{"formula": "In4NPAs2", "sg": "R3m, No. 160", "case": "+2% uniaxial strain along [1-100], other dimensions held", "xc": "HSE06 hybrid DFT", "calculated E_gap [eV]": 0.00}
{"formula": "Ag2MgHgF6", "sg": "R3, No. 146", "case": "on the lattice of Na2MgHgF6", "xc": "DD-PBE0", "calculated E_gap [eV]": 4.90}
{"formula": "Ca2MgO3", "sg": "Immm", "case": "at 3 GPa", "xc": "vdW-DF-cx", "calculated E_gap [eV]": 4.18}
{"formula": "V3Zn", "sg": "Cmmm", "xc": "DFT-LDA", "calculated E_gap [eV]": 0.00}
{"formula": "K2GeBr4", "sg": "C2/m", "case": "on the lattice of K2SnBr4", "xc": "GW (G0W0 from PBEsol)", "calculated E_gap [eV]": 3.74}
{"formula": "In2AuSn2", "sg": "P3m1, No. 156", "xc": "HSE06 hybrid DFT", "calculated E_gap [eV]": 0.00}
{"formula": "wurtzite gallium nitride", "sg": "P6_3mc, No. 186", "case": "+1% biaxial strain in the (10-10) plane", "xc": "mBJ", "calculated E_gap [eV]": 2.97, "measured": "unstrained GaN (hexagonal, P63mc): band gap 3.4 eV"}
{"formula": "3R-copper scandium oxide", "xc": "DFT (PBEsol)", "calculated E_gap [eV]": 2.21, "measured": "optical gap 3.88 eV (3-layer polytype, powder, UV-vis absorption spectra)"}
{"formula": "SrPd2Sn2", "sg": "I4/mmm, No. 139", "xc": "HSE06 hybrid DFT", "calculated E_gap [eV]": 0.00}
{"formula": "CuAg4In3", "sg": "P-6m2", "case": "on the lattice of AuAg4In3", "xc": "HSEsol", "calculated E_gap [eV]": 0.00}
{"formula": "K3NaMoWO8", "sg": "P3m1, No. 156", "xc": "HSE06 hybrid DFT", "calculated E_gap [eV]": 6.13}
{"formula": "Ga2AlSb3", "sg": "C222_1, No. 20", "xc": "MGGAC", "calculated E_gap [eV]": 1.53}
{"formula": "YSc2GaN4", "sg": "Cmmm, No. 65", "case": "-0.8% biaxial strain in the (001) plane", "xc": "WC", "calculated E_gap [eV]": 0.40}
{"formula": "CaSi2 (calcium disilicide)", "sg": "P4_332, No. 212", "case": "on the lattice of BaSi2", "xc": "DFT-LDA", "calculated E_gap [eV]": 0.00, "measured": "unstrained CaSi2 (Cc type, tetragonal): band gap 0 eV (a metal, no gap)"}
{"formula": "bcc barium", "case": "-3% biaxial strain in the (001) plane", "xc": "HSEsol", "calculated E_gap [eV]": 0.00, "measured": "unstrained Ba (Im-3m): band gap 0 eV (a metal, no gap)"}
{"formula": "Ti4BN3", "sg": "Pm-3m, No. 221", "xc": "r2SCAN meta-GGA", "calculated E_gap [eV]": 0.00}
{"formula": "ZnPbAsSb", "sg": "Cc, No. 9", "case": "on the lattice of ZnSnAsSb", "xc": "HSEsol+SOC", "calculated E_gap [eV]": 0.00}
{"formula": "Rb2TaNbO6", "sg": "R3m, No. 160", "xc": "HSE06 hybrid DFT", "calculated E_gap [eV]": 3.45}
{"formula": "CaCu2Se2", "sg": "C2/m, No. 12", "xc": "DD-RSH-CAM", "calculated E_gap [eV]": 2.34}
{"formula": "Ca2SnS3", "sg": "P-3m1, No. 164", "xc": "B3PW91", "calculated E_gap [eV]": 2.78}
{"formula": "Ba6HfO8", "sg": "Fm-3m, No. 225", "case": "at 4 GPa", "xc": "HSEsol", "calculated E_gap [eV]": 3.83}
{"formula": "RbKCaSnO4", "sg": "P2/m", "case": "+3% biaxial strain in the (001) plane", "xc": "HSE06 hybrid DFT", "calculated E_gap [eV]": 3.50}
{"formula": "Ba2SeH2", "sg": "I4/mmm, No. 139", "xc": "vdW-DF3-opt2", "calculated E_gap [eV]": 2.04}
{"formula": "Ti2SiGeO8", "sg": "I-4m2, No. 119", "xc": "HSE06 hybrid DFT", "calculated E_gap [eV]": 4.36}